{"compound": "ordered Sr₂Zn₀.₅Cd₀.₅", "space_group": "P4/nmm", "system": "lattice fixed to that of Ba₄ZnCd", "method": "PBEsol", "DOS within ~0.4 eV of E_F [states/eV per atom]": 0.947}
{"compound": "Ta2Sn2S7Se", "space_group": "P3m1", "system": "at 0.5 GPa", "method": "LDA", "DOS within ~0.4 eV of E_F [states/eV per atom]": 0.312}
{"compound": "HfO₈Ta₂Ti", "space_group": "P2/m", "system": "under 2.5 GPa", "method": "TASK", "DOS within ~0.4 eV of E_F [states/eV per atom]": 0.241, "spin polarization near the Fermi level [%]": 96.38, "maximum local spin moment [Bohr magnetons]": 0.980}
{"compound": "Ni₄Pt", "space_group": "I4/mmm", "system": "ferromagnetic order", "method": "PBEsol", "DOS within ~0.4 eV of E_F [states/eV per atom]": 1.569, "spin polarization near the Fermi level [%]": -53.98, "maximum local spin moment [Bohr magnetons]": 0.658}
{"compound": "HfSe₄V", "space_group": "P2₁/m", "system": "ferromagnetic order", "method": "LDA", "DOS within ~0.4 eV of E_F [states/eV per atom]": 0.494, "spin polarization near the Fermi level [%]": 43.51, "maximum local spin moment [Bohr magnetons]": 1.144}
{"compound": "NiPt", "space_group": "P2/m", "system": "[001] axis strained by +3%, remaining dimensions unchanged", "method": "HISS", "DOS within ~0.4 eV of E_F [states/eV per atom]": 0.304, "spin polarization near the Fermi level [%]": -23.47, "maximum local spin moment [Bohr magnetons]": 1.366, "measured": "unstrained Ni0.5Pt0.5 (alloy, Fm-3m): ordered moment = 0.28 μB (for Ni, magnetic diffuse neutron scattering)"}
{"compound": "Pt3CuNiAl3", "space_group": "I4mm", "method": "mBEEF", "DOS within ~0.4 eV of E_F [states/eV per atom]": 0.429}
{"compound": "AgCl₁₂Sb₂", "space_group": "P-1", "method": "HSE06+D3(BJ)", "DOS within ~0.4 eV of E_F [states/eV per atom]": 0.178}
{"compound": "CrPd8", "space_group": "I4/mmm", "system": "spins ferromagnetic", "method": "PBEsol", "DOS within ~0.4 eV of E_F [states/eV per atom]": 1.364, "spin polarization near the Fermi level [%]": 33.52, "Voigt–Reuss–Hill shear modulus [GPa]": 64.95, "E_VRH [GPa]": 175.6, "C11 [GPa]": 302.3, "C12 [GPa]": 121.2}
{"compound": "Mo2FePt9", "space_group": "P4/mmm", "method": "HSE12", "DOS within ~0.4 eV of E_F [states/eV per atom]": 0.385, "spin polarization near the Fermi level [%]": 16.13, "maximum local spin moment [Bohr magnetons]": 3.983}
{"compound": "W5Si3", "space_group": "I4/mcm", "method": "OFR2", "DOS within ~0.4 eV of E_F [states/eV per atom]": 0.567}
{"compound": "AuPd₂Tl", "space_group": "P4₂/mmc", "system": "under 4 GPa", "method": "r2SCAN+rVV10", "DOS within ~0.4 eV of E_F [states/eV per atom]": 0.341}
{"compound": "NbTe₂", "space_group": "P6₃/mmc", "system": "ε_biax = +2% in the (0001) plane, all other strains zero", "method": "HSE06+D3(BJ)", "DOS within ~0.4 eV of E_F [states/eV per atom]": 0.565}
{"compound": "Ru₃Ta₈Zn", "space_group": "P4/mmm", "method": "r2SCAN", "DOS within ~0.4 eV of E_F [states/eV per atom]": 0.714, "Voigt–Reuss–Hill shear modulus [GPa]": 57.91, "E_VRH [GPa]": 160.4, "C11 [GPa]": 285.1, "C12 [GPa]": 262.1, "C13 [GPa]": 171.8}
{"compound": "As₃Co₂Fe₂PPd₄", "space_group": "Fmm2", "method": "HSE06", "DOS within ~0.4 eV of E_F [states/eV per atom]": 0.397}
{"compound": "Fe₆Ge₃SiW₂", "space_group": "I4mm", "system": "ε_biax = +2.4% in the (001) plane, all other strains zero", "method": "MVS", "DOS within ~0.4 eV of E_F [states/eV per atom]": 0.707}
{"compound": "Cu₆O₈Zn", "space_group": "Fm-3m", "method": "rSCAN", "DOS within ~0.4 eV of E_F [states/eV per atom]": 0.459}
{"compound": "Al₆CoPtRu₄", "space_group": "P4/mmm", "system": "ε_biax = +1% in the (001) plane", "method": "r2SCAN", "DOS within ~0.4 eV of E_F [states/eV per atom]": 0.578, "strain energy per atom [meV atom⁻¹]": 2.906, "mean biaxial stress (tension positive) [GPa]": 3.699}
{"compound": "Fe2Pd7", "space_group": "Fmmm", "system": "no spin", "method": "PBEsol", "DOS within ~0.4 eV of E_F [states/eV per atom]": 1.925}
{"compound": "FeGaMnW", "space_group": "P4₂22", "system": "under 10 GPa", "method": "r2SCAN-L", "DOS within ~0.4 eV of E_F [states/eV per atom]": 0.477}
{"compound": "CrS₈TiZr₂", "space_group": "P-3m1", "system": "lattice fixed to that of Zr₂TiTaS₈", "method": "r2SCAN+rVV10", "DOS within ~0.4 eV of E_F [states/eV per atom]": 0.214, "spin polarization near the Fermi level [%]": 58.97, "maximum local spin moment [Bohr magnetons]": 2.877}
{"compound": "Au₂Cu₇Sn₃", "space_group": "P3m1", "system": "lattice fixed to that of Ni₂Cu₇Sn₃", "method": "LDA", "DOS within ~0.4 eV of E_F [states/eV per atom]": 0.201}
{"compound": "Cd₅Se₃Te₄Zn₂", "space_group": "Imm2", "system": "lattice fixed to that of Pb₅Zn₂Se₃Te₄", "method": "LDA", "DOS within ~0.4 eV of E_F [states/eV per atom]": 0.374}
{"compound": "Cr₆V₇", "space_group": "R-3m", "method": "PBEsol", "DOS within ~0.4 eV of E_F [states/eV per atom]": 1.017}
{"compound": "Co₂Ni₉Pd", "space_group": "P4/mmm", "method": "SCAN+rVV10", "DOS within ~0.4 eV of E_F [states/eV per atom]": 0.995, "spin polarization near the Fermi level [%]": -70.81, "maximum local spin moment [Bohr magnetons]": 2.008}
{"compound": "AlCrPt₂", "space_group": "P4/mmm", "method": "MS2", "DOS within ~0.4 eV of E_F [states/eV per atom]": 0.389, "maximum local spin moment [Bohr magnetons]": 3.381}
{"compound": "Co₇Ge₄Ni", "space_group": "C2/m", "method": "HSE06", "remark": "doubtful: the cell isn't fully relaxed", "DOS within ~0.4 eV of E_F [states/eV per atom]": 0.253, "spin polarization near the Fermi level [%]": -4.72, "maximum local spin moment [Bohr magnetons]": 1.951}
{"compound": "Hf3Zr2TiAu6", "space_group": "Cmm2", "method": "r2SCAN", "DOS within ~0.4 eV of E_F [states/eV per atom]": 0.487}
{"compound": "Ge10Sn3SiC2", "space_group": "Cm", "system": "+2.4% uniaxial strain along [010]", "method": "PBEsol", "DOS within ~0.4 eV of E_F [states/eV per atom]": 0.201, "strain energy per atom [meV atom⁻¹]": 3.391, "uniaxial tensile stress (negative in compression) [GPa]": 2.147}
{"compound": "F₆Li₂W", "space_group": "P312", "method": "PBEsol", "remark": "doubtful: the average over energy may be far from the value at the Fermi level itself, and can even change the other way", "DOS within ~0.4 eV of E_F [states/eV per atom]": 0.899}
{"compound": "N₈Ti₃Y₅", "space_group": "R-3m", "system": "[1-100] axis strained by +1.6%, remaining dimensions unchanged", "method": "HISS", "DOS within ~0.4 eV of E_F [states/eV per atom]": 0.218, "strain energy per atom [meV atom⁻¹]": 4.042, "uniaxial tensile stress (negative in compression) [GPa]": 6.507}
{"compound": "CuIr₃Zn₄", "space_group": "Fmmm", "method": "optB88-vdW", "DOS within ~0.4 eV of E_F [states/eV per atom]": 0.415}